{"compound": "CsTiO(PO4)", "space_group": "P-3", "method": "r2SCAN", "average volume per atom [Å^3/atom]": 16.9}
{"compound": "LaMg3As3", "space_group": "R3m", "method": "r²SCAN+rVV10", "net magnetization [Bohr magnetons per atom]": 0.00}
{"compound": "TlCuMn2Te4", "space_group": "Ima2", "method": "r²SCAN+rVV10", "heat of formation [eV atom⁻¹]": -0.29}
{"compound": "RbTaCl6", "space_group": "F-43m", "method": "r²SCAN+rVV10", "average volume per atom [Å^3/atom]": 30.1}
{"compound": "Cs2NaAgCl6", "space_group": "I4/mmm", "method": "HSEsol", "heat of formation [eV atom⁻¹]": -1.36}
{"compound": "cubic perovskite cesium strontium chloride", "method": "r²SCAN+rVV10", "heat of formation [eV atom⁻¹]": -2.68}
{"compound": "SrGe2", "space_group": "P-3m1", "method": "HSE06", "average volume per atom [Å^3/atom]": 25.4, "measured": "volume = 25.11 Å³/atom (diffraction)"}
{"compound": "BaFe2Al9", "space_group": "P6/mmm", "method": "r2SCAN", "average volume per atom [Å^3/atom]": 18.1}
{"compound": "MnAu2O4", "space_group": "I41/a", "method": "r²SCAN+U", "net magnetization [Bohr magnetons per atom]": 0.00}
{"compound": "KNaY2Te4", "space_group": "R-3m", "method": "r²SCAN+rVV10", "heat of formation [eV atom⁻¹]": -1.62}
{"compound": "HfNb2Br6", "space_group": "P1", "system": "nonmagnetic calculation", "method": "r²SCAN+D4", "heat of formation [eV atom⁻¹]": -1.15}
{"compound": "Mn3IrSi", "space_group": "P213", "method": "r2SCAN", "volumetric mass density [g cm⁻³]": 9.20, "energy above the lowest-energy combination of other phases [meV/atom]": -22, "E_coh [eV atom⁻¹]": 4.78, "density of states at the Fermi energy [per eV per atom]": 0.43}
{"compound": "BaLaCrTiO6", "space_group": "F-43m", "method": "r²SCAN+U", "maximum magnetic moment on an individual atom [Bohr magnetons]": 2.36, "net magnetization [T]": 0.00, "FM stabilisation energy against the most favourable competing order [meV per magnetic atom]": -21}
{"compound": "Gd2Mg3Tl3", "space_group": "Cmmm", "method": "LDA", "maximum magnetic moment on an individual atom [Bohr magnetons]": 7.05, "net magnetization [T]": 0.00, "Fermi-level spin polarization magnitude [%]": 0.0, "FM stabilisation energy against the most favourable competing order [meV per magnetic atom]": -11}
{"compound": "TlAlI4", "space_group": "I-4", "method": "r²SCAN+rVV10", "net magnetization [Bohr magnetons per atom]": 0.00}
{"compound": "BaNi3V2O8(OH)2", "space_group": "R-3m", "method": "r2SCAN", "maximum magnetic moment on an individual atom [Bohr magnetons]": 1.61}
{"compound": "NaLiMo2S4", "space_group": "P-1", "method": "r2SCAN", "heat of formation [eV atom⁻¹]": -1.08}
{"compound": "La2CuO3F2", "space_group": "Cccm", "method": "r2SCAN", "maximum magnetic moment on an individual atom [Bohr magnetons]": 0.53, "net magnetization [T]": 0.00, "FM stabilisation energy against the most favourable competing order [meV per magnetic atom]": -107}
{"compound": "AgScHf2O6", "space_group": "P2/m", "method": "r2SCAN", "net magnetization [Bohr magnetons per atom]": 0.00}
{"compound": "Ca2Mn3Si5N10", "space_group": "P1", "method": "r2SCAN", "computed smallest direct band-gap energy E_g,dir [eV]": 2.35}
{"compound": "Li2Ga2O(BO3)2", "space_group": "P21/m", "method": "HSE06", "average volume per atom [Å^3/atom]": 12.1}
{"compound": "PdPt2Cl6", "space_group": "C2/m", "method": "r²SCAN+rVV10, harmonic", "r2SCAN-calculated lowest optical vibrational frequency at Γ (minus sign for imaginary modes) [1/cm]": 48, "highest q = 0 phonon frequency from the analytic part of the r2SCAN dynamical matrix [1/cm]": 357, "r2SCAN frequency of the softest cell-doubling mode (imaginary shown as negative) [1/cm]": 28, "largest imaginary phonon frequency (r2SCAN, given as negative, 0 if none) [1/cm]": 0, "highest r2SCAN phonon frequency [1/cm]": 358, "average phonon frequency (r2SCAN) [1/cm]": 197}
{"compound": "Li5BrCl4", "space_group": "R-3m", "method": "PBE", "heat of formation [eV atom⁻¹]": -1.78}
{"compound": "LaZn3P3", "space_group": "P63/mmc", "method": "r2SCAN", "net magnetization [Bohr magnetons per atom]": 0.00}